BEEF-vdW gives PdAu2 (space group R-3m) (remark: doubtful: it includes the strain energy of another functional's geometry) an E_form of -0.03 eV/atom.
hybrid DFT (HSE06) predicts that the (11-20) surface of TaVMoC2 (space group R3m) (6.0 Å film) has a DOS near EF (about ±0.2 eV) of 0.361 states/eV per atom.
HSE03 gives Mo4MgAl19 (space group C2) (far pair) a DOS near EF (about ±0.4 eV) of 0.164 states/eV per atom.
SevenNet-l3i5 (machine-learned potential) gives LuTi7Co8 (space group I4/mmm) (near pair) a defect–defect interaction energy (negative if attractive) of -0.307 eV.
GW (G₀W₀@r2SCAN) gives Sb_P in KAu2PSe4 (space group I222) (substitution level 1/4) a calculated largest gap near EF of 1.679 eV and a calculated energy separation between the highest filled and lowest empty states of 1.679 eV.
DFT (PBEsol) gives ordered In0.2Al0.8P (space group I-4) an E_form of -0.50 eV/atom.
DFT (PBEsol) predicts that FeMnPtPd2Ni3 (space group Pm) has a DOS near EF (about ±0.4 eV) of 1.056 states/eV per atom, a spin polarisation near the Fermi level of -36.30 %, a Hill shear modulus of 89.36 GPa, a VRH Young's modulus of 234.0 GPa, a maximum phonon frequency at Γ (simulation cell) of 284.7 cm^-1 and a maximum site-projected spin moment of 3.430 μB.
optPBE-vdW gives Nb6CuPb (space group Pm-3) a DOS near EF (about ±0.4 eV) of 1.272 states/eV per atom.
DFT (r2SCAN) gives Mg2Hg2Te3Se (space group Pm) a bulk modulus of 41 GPa.
DFT (r2SCAN) gives ordered Al0.375In0.375Ga0.25P0.25As0.75 (space group Cm) an orientationally averaged effective hole mass (harmonic average) of 0.212 m₀ and an In3GaPAs3–Al3GaPAs3 mixing energy (P3m1 endmembers as reference) of 2.011 meV per atom.
Experimentally, Cs2SnBr4I2 (alloy, Fm-3m) has an optical gap of 1.63 eV (film, UV-vis-NIR absorption edge). DFT (r2SCAN) predicts that the (100) Cs2SnBr4I2 surface (space group I4/mmm) (film 11.9 angstroms in thickness) has a calculated bandgap energy of 1.42 eV.
hybrid DFT (HSE06) predicts that the (100) K2NaNbO4 surface (space group I-4) (film 8.6 angstroms in thickness) has an ionization potential (IP) of 5.49 eV.
DFT (r2SCAN) predicts that Ga8Al2N4As3P3 (space group Pm) has an E_form of -0.33 eV/atom.
DFT (r2SCAN) predicts that V_Pt^{0} (site 3 of 3) in RhPt5In2 (space group Pbam) (cell size N_atoms = 32) has an average nearest-neighbor outward relaxation at the defect site of -0.043 angstrom and a largest host-atom relaxation distance of 0.202 angstrom.
DFT (PBEsol) gives the (100) NiAu4 surface (space group I4/m) (film 9.5 angstroms in thickness) a surface energy γ of 1.54 J m⁻².
hybrid DFT (HSE06) gives the (100) LuB2C surface (space group Pbam) (film 13.3 angstroms in thickness) an electron work function of 3.27 eV.
BEEF-vdW gives Mn substituting for Nb in Zr2Nb3Fe (space group R-3m) (1 in 12) (remark: doubtful) a net spin magnetization integrated over the cell of 1.467 μB and a maximum site-projected spin moment of 1.592 μB.
DFT (r2SCAN) gives V_Pb^{0} in MgPb2SnS4 (space group P-1) (32 atoms per supercell, pure elements as reference) an E_form of 1.13 eV.
SevenNet-0 (machine-learned potential) gives GeSe2 (space group P3_121) a mean atomic volume of 28.3 Å³/atom.
DFT (PBEsol) gives YNi2In (space group R-3m) an E_form of -0.39 eV/atom.
N12 gives the (001) V3WCr surface (space group C2/m) (film 5.8 angstroms in thickness) a DOS near EF (about ±0.2 eV) of 1.363 states/eV per atom.
SevenNet-0 (machine-learned potential) gives the (10-10) MgVN2 surface (space group R-3m) (film 4.2 angstroms in thickness) a surface energy γ of 2.30 J m⁻².
DFT (LDA) predicts that V_Zn^{0} (site 2 of 6) in Zn6SeTe5 (space group Pm) (24 atoms per supercell, pure elements as reference) (remark: doubtful: it includes the strain energy of another functional's geometry) has an E_form of 2.48 eV.
r2SCAN+rVV10 gives the (001) SrReF6 surface (space group Fm-3m) (film 13.0 angstroms in thickness) a calculated bandgap energy of 2.15 eV.